hexagonal GeO2: theory against experiment

C33: calculated: DFT (PBEsol) 102.8 GPa; rigid-ion Morse (force field) 36.95 GPa; SevenNet-l3i5 (machine-learned potential) 96.8 GPa; r2SCAN meta-GGA 111.4 GPa; PET-OMat-S (machine-learned potential) 96.18 GPa; DFT (PBE) 95.05 GPa; SevenNet-0 (machine-learned potential) 95.04 GPa; DFT-LDA 128.4 GPa; PET-OMAD-S (machine-learned potential) 101.4 GPa; MACE-MPA-0 (machine-learned potential) 102.5 GPa | measured: 118 GPa (single crystal, Brillouin scattering); 118.8 GPa (single crystal, Brillouin scattering)
Lattice constant c: calculated: DFT (PBE) 5.766 Å; DFT (PBEsol) 5.691 Å; DFT-LDA 5.626 Å; r2SCAN meta-GGA 5.681 Å | measured: 5.648 Å (quartz type)
Transverse speed of sound: calculated: PET-OMAD-S (machine-learned potential) 2.384 km/s; MACE-MPA-0 (machine-learned potential) 2.539 km/s; rigid-ion Morse (force field) 2.479 km/s; PET-OMat-S (machine-learned potential) 2.617 km/s; DFT (PBEsol) 2.43 km/s; SevenNet-0 (machine-learned potential) 2.524 km/s; r2SCAN meta-GGA 2.523 km/s; SevenNet-l3i5 (machine-learned potential) 2.54 km/s; DFT (PBE) 2.482 km/s | measured: 2.55 km/s (α-quartz, polycrystal)